DFT results

Calculations on GaAl2P2As (space group P3m1, No. 156) with MACE-MPA-0 (machine-learned potential) yield a volume of 21.6 Å³/atom. As measured, ZnSnP2 (I-42d) has an ionisation energy of 5.2 eV. With GGA-PBEsol, we obtain for a (110)-oriented chalcopyrite ZnSnP2 surface (8.0 Å film) a VBM depth below vacuum of 5.17 eV.